Simulation summary

ZrSiO4 (zirconium(IV) silicate) in P2 by MACE-MPA-0 (machine-learned potential) -> formation energy -3.09 eV atom⁻¹; vs observed: ZrSiO4 (phase not stated): formation enthalpy -3.5147 eV/atom (298 K)
MoCoSi in F-43m by optB86b-vdW (remark: doubtful: it includes the strain energy of another functional's geometry) -> formation energy -0.20 eV atom⁻¹
beta-trisilicon tetranitride by MACE-MPA-0 (machine-learned potential) -> formation energy -1.17 eV atom⁻¹; vs observed: formation enthalpy -828 kJ/mol (powder, 298.15 K, fluorine combustion calorimetry)
Ti5VO10 in Amm2 by vdW-DF-C09 (remark: doubtful: it includes the strain energy of another functional's geometry) -> formation energy -3.15 eV atom⁻¹
ordered Si0.5Ge2.5N4 in I-4 by LDA -> formation energy -0.59 eV atom⁻¹
hexagonal tungstia in P6/mmm by PBEsol (remark: doubtful: it includes the strain energy of another functional's geometry) -> formation energy -2.14 eV atom⁻¹; vs observed: WO3 (yellow, P21/c): formation enthalpy -840 kJ/mol (298 K)
Sr2CrO4Cl in Pbcm by PBEsol -> formation energy -2.61 eV atom⁻¹
MgBC in P-6m2 by PBEsol -> formation energy -0.02 eV atom⁻¹
SnSi3 in P3m1 by r²SCAN -> formation energy 0.16 eV atom⁻¹
ordered Hg0.25Zn0.75S in P3m1 by PBEsol -> formation energy -0.63 eV atom⁻¹
Ti2Mo2CN in I-4m2 by RPBE (remark: doubtful: it includes the strain energy of another functional's geometry) -> formation energy -0.60 eV atom⁻¹
MnCo3 in Pmmm by vdW-DF (remark: doubtful: it includes the strain energy of another functional's geometry) -> formation energy 0.11 eV atom⁻¹
In2AlAs2Sb in Imm2 by LDA -> formation energy -0.20 eV atom⁻¹
Cu2NiSn in Ama2 by PBE -> formation energy -0.05 eV atom⁻¹; vs observed: Cu2NiSn (alloy, Fm-3m): formation enthalpy -56.39 kJ/mol (298 K, tin solution drop calorimetry)
ordered Sb2SeS0.5Te1.5 in Cm by PBEsol -> formation energy 0.03 eV atom⁻¹
L12 AuCu3 in Pm-3m by rSCAN (remark: doubtful: it includes the strain energy of another functional's geometry) -> formation energy -0.03 eV atom⁻¹; vs observed: formation enthalpy -26.8 kJ/mol (L12)
Ga4Al4N5P3 in Pm by PBE -> formation energy -0.53 eV atom⁻¹
CaCd2P2 in P-3m1 by PBE -> formation energy -0.60 eV atom⁻¹
ordered ZnSn0.5Ge0.5N2 in Pc by r²SCAN (remark: doubtful: it includes the strain energy of another functional's geometry) -> formation energy -0.19 eV atom⁻¹
CsCl-type MgSc by r2SCAN+rVV10 -> formation energy -0.05 eV atom⁻¹
rock-salt cerium monotelluride by PBE (remark: doubtful: it includes the strain energy of another functional's geometry) -> formation energy -1.37 eV atom⁻¹; vs observed: formation enthalpy -336 kJ/mol (calorimetry)
GeSb2Te4 in R3m by SCAN (remark: doubtful: it includes the strain energy of another functional's geometry) -> formation energy -0.08 eV atom⁻¹; vs observed: GeSb2Te4 (phase not stated): formation enthalpy -92 kJ/mol
SnSi3C4 in P-43m by PBEsol (remark: doubtful: it includes the strain energy of another functional's geometry) -> formation energy 0.07 eV atom⁻¹
Co2NiSi6 in I4/mmm by PBE -> formation energy -0.46 eV atom⁻¹